crystal, symmetry, system, theory, remark, highest zone-center phonon frequency [cm-1], expt.
B2 ZrRu, -, (001) in-plane biaxial strain of +2.4%, DFT (PBEsol), without LO-TO splitting, 175, -
InGa₇Te₃Se₅, No. 156, -, PET-MAD-S 1.6+D3(BJ) (machine-learned potential), without LO-TO splitting, 306, -
GeZnSn₂O₆, No. 146, -, SevenNet-0 (machine-learned potential), doubtful: it relaxed to a cell whose proportions differ from the given one's by over 8%; without LO-TO splitting, 607, -
cesium indium hafnium oxide CsInHf₂O₆, No. 123, -, MACE-MPA-0 (machine-learned potential), without LO-TO splitting, 719, -
B2 MgAg, Pm-3m, -, MACE-MPA-0 (machine-learned potential), without LO-TO splitting, 186, -
HfSn2N4, Pm, -, PET-MAD-S 1.6 (machine-learned potential), without LO-TO splitting, 828, -
sodium lithium sulfate, No. 173, -, MACE-MPA-0 (machine-learned potential), without LO-TO splitting, 1151, -
α-plumbous oxide, No. 129, -, rev-vdW-DF2, without LO-TO splitting, 396, -
Sb2Te3, R-3m, -, PBE+D3(BJ), without LO-TO splitting, 169, "highest zone-centre phonon 165 cm⁻¹ (rhombohedral, Raman spectroscopy)"
WZ aluminium arsenide, -, (101̄0) in-plane biaxial strain of -3%, SevenNet-l3i5+D3(BJ) (machine-learned potential), without LO-TO splitting, 379, "unstrained AlAs (zinc blende, F-43m): highest zone-centre phonon 363 cm⁻¹ (Raman)"
intermetallic Au₂Cu₂In₃Sn, No. 25, -, DFT (PBE), without LO-TO splitting, 169, -
theta-CuGa₂, -, "(001) plane strained biaxially by +4.5%, remaining dimensions unchanged", DFT (PBEsol), without LO-TO splitting, 231, -
Sn4Se5S3, P3m1, -, PET-MAD-S 1.6+D3(BJ) (machine-learned potential), without LO-TO splitting, 314, -
Si₂GeSb₄, No. 11, -, PET-MAD-S 1.6 (machine-learned potential), without LO-TO splitting, 345, -
GeSi₂, No. 164, -, DFT (PBEsol), without LO-TO splitting, 488, -
intermetallic PtMg₂, No. 225, -, MACE-MPA-0 (machine-learned potential), without LO-TO splitting, 250, -